Calculations on chalcopyrite zinc germanium arsenide (-0.5% (110) biaxial strain) with PET-MAD-S 1.6 (machine-learned potential) yield an energy relative to the unstrained cell of 0.482 meV/atom and a mean in-plane stress, positive in tension of -0.696 GPa.
Calculations on Ba₃VO₅ in I4/mcm with PBE yield a net magnetic moment of 0.1 μB per atom.
Calculations on ordered Sc₀.₆In₀.₄N in I4/mmm with PBEsol (remark: without LO-TO splitting) yield a highest zone-center phonon frequency of 613 cm⁻¹.
With LDA, we obtain for Li₂Cl₃ in R-3c a density of 2.305 g/cm³, a mean distance to the nearest neighbour of 2.371 Å, a lattice constant a of 6.296 Å, a lattice constant c of 15.14 Å and a mean distance from the Li site to its 6 nearest neighbours of 2.445 Å.
Calculations on InGaSb2 in Cm with PBEsol yield a mean distance from the Sb site to its 4 nearest neighbours of 2.736 Å.
With PW91, we obtain for ZrSiC₂ in P3m1 (remark: doubtful) a hole mass (harmonic mean over directions) of 3.746 m_e.
Calculations on ordered Ge₀.₂Si₀.₈C in Cm with PET-MAD-S 1.6 (machine-learned potential) yield a shear modulus (Hill average) of 170.9 GPa, a Young's modulus (Hill average) of 399.4 GPa, a Poisson's ratio (Hill average) of 0.169, a Vickers hardness (empirical estimate) of 25.81 GPa, a longitudinal speed of sound in a polycrystal of 10.60 km/s and a transverse speed of sound in a polycrystal of 6.690 km/s.
With PBEsol, we obtain for B₂AsP in R3m a volume of 13 Å³ per atom.
Calculations on Cs₂TeSe₂ in Cmc2₁ (+1.6% uniaxial deformation along [010], cell otherwise fixed) with PET-OMAD-S (machine-learned potential) yield an energy relative to the unstrained cell of 0.833 meV/atom and a uniaxial stress, positive in tension of 0.465 GPa.
Calculations on NaCuS in P4/nmm (+2% (001) biaxial strain) with PET-MAD-S 1.6 (machine-learned potential) yield a lowest optical phonon at the zone centre (negative if imaginary) of 82.09 cm⁻¹.
Calculations on TiMo₄Te₆Se₄ in P3m1 with LDA (remark: doubtful: the average over energy may be far from the value at the Fermi level itself, and can even change the other way) yield a density of states within about 0.4 eV of the Fermi level of 0.561 states/eV per atom.
Calculations on ScAl2GaN4 in Cm (at 7.5 GPa) with PBEsol yield a theoretical smallest direct gap of 3.220 eV.
Calculations on TiO2 in P6222 (+3% shear strain between [1-100] and [11-20]) with HSE06 yield a theoretical band gap of 5.1 eV. In the lab, unstrained TiO2 (anatase, I41/amd) shows a band gap of 3.2 eV (bulk).
Calculations on zinc-blende indium antimonide (ε_[111] = +2.4%, uniaxial) with PET-MAD-S 1.6 (machine-learned potential) yield a volume of 35 Å³ per atom. Measurements on unstrained InSb (F-43m) find a volume of 33.85 Å³/atom (diffraction).
Calculations on Sn₂SiGe₃ in P3m1 (+1.5% (0001) biaxial strain, out-of-plane dimension fixed) with PBEsol yield an energy relative to the unstrained cell of 4.859 meV/atom and a mean in-plane stress, positive in tension of 2.097 GPa.
With PET-OMat-S (machine-learned potential), we obtain for Cd₂PbGeO₆ in R3 (remark: without LO-TO splitting) a highest zone-center phonon frequency of 595 cm⁻¹.
Calculations on BAlP₂ in R3m with r2SCAN yield a hole mass (harmonic mean over directions) of 0.350 m_e.
With r2SCAN, we obtain for CSi₂O₆ in C2 a mean electron effective mass of 0.52 electron masses.
Calculations on Eu₃CdNb₂O₉ in P-3m1 with PBE+U yield a volume of 15 Å³ per atom.
Calculations on CuPt-ordered InGaP2 in R3m with PBE yield a lowest optical phonon at the zone centre (negative if imaginary) of 64.22 cm⁻¹.
Calculations on Cd₄Hg₂SSe₅ in P3m1 (+0.8% (11-20) biaxial strain) with PBE+D3 yield a volume of 29 Å³ per atom.
With LDA, we obtain for Mn₃SnAs in R-3m (remark: not the ground state; doubtful: it includes the strain energy of another functional's geometry) a formation energy of 0.5 eV per atom.
Calculations on iron diarsenide in Pnnm with HSEsol yield a theoretical smallest direct gap of 1.390 eV.
Calculations on an atomically thin sheet of zirconium diselenide (constrained to the TiSe₂ lattice) with PBE (remark: doubtful) yield a work function of 5.3 eV.
Calculations on ordered SrZr₀.₅Hf₀.₅O₃ in P4mm with SevenNet-0 (machine-learned potential) yield a lowest optical phonon at the zone centre (negative if imaginary) of 48.01 cm⁻¹.
With AM05, we obtain for ordered AlP₀.₈As₀.₂ in Cm a theoretical band gap of 1.4 eV.
With PBEsol, we obtain for SrCaTi2O6 in P4/mmm a lattice constant a of 3.874 Å, a lattice constant c of 7.745 Å, a density of 4.562 g/cm³ and a mean distance to the nearest neighbour of 2.090 Å.
Calculations on an atomically thin sheet of vanadium diselenide (constrained to the VS₂ lattice) with r2SCAN yield a work function of 5.0 eV.
With PET-OMat-S (machine-learned potential), we obtain for Ga5AlSb6 in Cm a volume of 30 Å³ per atom.
With MACE-MPA-0 (machine-learned potential), we obtain for SiSn in P3m1 (+2% biaxial strain in the (11-20) plane) an energy relative to the unstrained cell of 6.131 meV/atom and a mean in-plane stress, positive in tension of 1.774 GPa.
With PBE, we obtain for TiSnSi₂O₈ in Immm a mean electron effective mass of 1.89 electron masses.
With MACE-MPA-0 (machine-learned potential), we obtain for RuCoPtNi in Pmmm a volume of 13 Å³ per atom.